N12 predicts that NbRh (Pmma) has a volume of 15 Å³ per atom. In experiments on NbRh (P4/mmm), the volume is 15.38 Å³/atom (diffraction).

GGA-PBEsol predicts that PbGe3Si14C2 (Pm) has a volume of 19 Å³ per atom.

HSE06+D3 gives C10H4F2O2S (Pnma) a volume of 11 Å³ per atom. As measured, it has a volume of 11.22 Å³/atom (120 K, diffraction).

PET-OMat-S (machine-learned potential) gives Mg6MnAs2 (P-62m) a volume of 20 Å³ per atom.

PET-OMAD-S+D3(BJ) (machine-learned potential) gives Ca2PbCl6 (P-31m) (P-31m-ordered, unlike-pair fraction 67%) a volume of 27 Å³ per atom.

rev-vdW-DF2 gives VPtS2Se2 (Pm) a volume of 19 Å³ per atom.

MACE-MPA-0 (machine-learned potential) gives VGa4 (Im-3m) a volume of 19 Å³ per atom.

r²SCAN gives Zn2AgS4 (Fd-3m) a volume of 19 Å³ per atom.

GGA-PBEsol gives Mn5Fe (Cm) ((100) plane strained biaxially by +0.8%) a volume of 10 Å³ per atom.

SCAN+rVV10 predicts that H4PbPCl3 (R3) has a volume of 19 Å³ per atom.

r²SCAN+D3(BJ) predicts that SnZrSe2Te2 (Cm) ((100) plane strained biaxially by -1.2%) has a volume of 29 Å³ per atom.

LDA gives CuH (P63mc) ((0001) plane strained biaxially by -2.4%) a volume of 7 Å³ per atom. Experimentally, unstrained CuH (P63mc) has a volume of 8.36 Å³/atom (diffraction).

GGA-PBEsol gives MnFe3PtNi (Pmm2) (remark: doubtful) a volume of 12 Å³ per atom.

LDA gives MoRuAl (P-6m2) a volume of 14 Å³ per atom.

r²SCAN+D4 predicts that C4H10N12O8 (C2/c) (at 1.5 GPa) has a volume of 9 Å³ per atom. As measured, C4H10N12O8 (C2/c) at ambient pressure has a volume of 10.27 Å³/atom (296 K, diffraction).

GGA-PBEsol predicts that Rh3MnAs4 (Pm) has a volume of 15 Å³ per atom.

HSE06+D3(BJ) predicts that CH2ClI (Pna21) (-1% biaxial strain in the (001) plane) has a volume of 19 Å³ per atom. Measurements on unstrained CH2ClI (Pna21) find a volume of 20.71 Å³/atom (180 K, diffraction).

MEAM (force field) gives AlN (Fm-3m) a volume of 9 Å³ per atom. In experiments on AlN (P63mc), the volume is 10.43 Å³/atom (diffraction).

PET-OMAD-S (machine-learned potential) gives Be2SnGePAs3 (P1) (P = 1.5 GPa) a volume of 20 Å³ per atom.

HSE predicts that LiSeO2F (P21/m) has a volume of 15 Å³ per atom.

r²SCAN gives W2Mo2CrN5 (P3m1) (P3m1-ordered, unlike-pair fraction 14%) a volume of 10 Å³ per atom.

MACE-MPA-0 (machine-learned potential) predicts that Y4SnPTe2 (Cmmm) (P2/m-ordered, unlike-pair fraction 62%) has a volume of 28 Å³ per atom.

HSE gives Zr2Co2Cu (C2/c) a volume of 15 Å³ per atom.

SOGGA11 predicts that Cd3MgS2Se2 (Cmmm) (-0.5% uniaxial deformation along [010]) has a volume of 21 Å³ per atom.